AlCu in P-6m2
functional: EAM (force field)
volume: 12.8 Å³ per atom
measured: AlCu (C2/m): volume 14.03 Å³/atom (diffraction)

ordered In0.75Al0.125Ga0.125S in Amm2
functional: r²SCAN
hole mass (harmonic mean over directions): 0.572 m_e